- Cu2ZnSnS4 (I-4): PBEsol energy of formation -0.49 eV per atom [expt.: formation enthalpy = -468 kJ/mol, or -0.606 eV per atom (at 298 K, by reaction calorimetry from simple sulphides)]
- PdNiGeSi (Pm): MACE-MPA-0 (machine-learned potential) energy of formation -0.45 eV per atom
- ScGaAl2O6 (Cm), 1 + 1 superlattice: PBEsol energy of formation -2.92 eV per atom
- WMoSe2S2 (#187), 2 + 2 superlattice: PBE (remark: doubtful: it includes the strain energy of another functional's geometry) energy of formation -0.73 eV per atom
- Mo2SSe2Te (#6): r2SCAN+D3(BJ) energy of formation -0.69 eV per atom
- Rb2Li2SeS (#99), 1 + 1 superlattice: PBE+D3(BJ) (remark: doubtful: it includes the strain energy of another functional's geometry) energy of formation -1.28 eV per atom
- ScGaO3 (#194): LDA energy of formation -3.10 eV per atom
- HfSn3Se4S4 (#6), 4 + 4 superlattice: optB88-vdW energy of formation -0.67 eV per atom
- antiperovskite Mn3GaC: LDA energy of formation -0.13 eV per atom
- Sn2TeSe (#123): PBE energy of formation -0.32 eV per atom
- W2CrMoN4 (#187), 2 + 2 superlattice: PBE energy of formation -0.58 eV per atom
- HfSTe (#12): r2SCAN+rVV10 (remark: doubtful: it includes the strain energy of another functional's geometry) energy of formation -1.40 eV per atom
- V4Ga2PN (#164), 1 + 1 superlattice: SCAN (remark: doubtful: it includes the strain energy of another functional's geometry) energy of formation -0.57 eV per atom
- Si3Sn (#156): r2SCAN energy of formation 0.16 eV per atom
- MgCdZn2O4 (P3m1), 3 + 3 superlattice: SevenNet-0 (machine-learned potential) energy of formation -1.63 eV per atom
- Ru2Pt2GeSi3 (#6): revPBE (remark: doubtful: it includes the strain energy of another functional's geometry) energy of formation -0.57 eV per atom
- Cd2SSe (#115): PET-MAD-S 1.6 (machine-learned potential) energy of formation -0.79 eV per atom
- GeSb2Te4, 2D sheet: r2SCAN (remark: doubtful: it includes the strain energy of another functional's geometry) energy of formation -0.08 eV per atom
- La4BiSbO4 (#123), 1 + 1 superlattice: MACE-MPA-0 (machine-learned potential) energy of formation -2.83 eV per atom
- InAlSb2 (#160): PET-OMAD-S (machine-learned potential) energy of formation -0.08 eV per atom
- ZrTiTa2W2 (#51), 1 + 1 superlattice: PBEsol energy of formation 0.15 eV per atom
- SnPbSTe (#6), 1 + 1 superlattice: MACE-MPA-0 (machine-learned potential) energy of formation -0.38 eV per atom
- Hg2Zn2Se2TeS (#156), 1 + 1 superlattice: PET-OMat-S+D3(BJ) (machine-learned potential) energy of formation -0.34 eV per atom
- Zr2TaNbN4 (#11), 2 + 2 superlattice: PET-OMAD-S (machine-learned potential) energy of formation -1.64 eV per atom
- NbTiN2 (P-3m1): PBEsol energy of formation -1.63 eV per atom
- cubic CsPbCl3 (Pm-3m): PBEsol energy of formation -1.56 eV per atom
- ScVSi2 (#31): PET-OMAD-S (machine-learned potential) energy of formation -0.66 eV per atom
- Mo6AlIr (P-4m2), 2 + 2 superlattice: r2SCAN energy of formation -0.17 eV per atom
- ZrWSSe3 (P3m1), 4 + 4 superlattice: rVV10 energy of formation -0.83 eV per atom
- TaInSe2 (#187): MACE-MPA-0 (machine-learned potential) energy of formation -0.66 eV per atom
- MoTaSe4 (#187): rev-vdW-DF2 (remark: doubtful: it includes the strain energy of another functional's geometry) energy of formation -0.72 eV per atom
- SrCaFe2O4 (#123), 2 + 2 superlattice: PBEsol energy of formation -2.07 eV per atom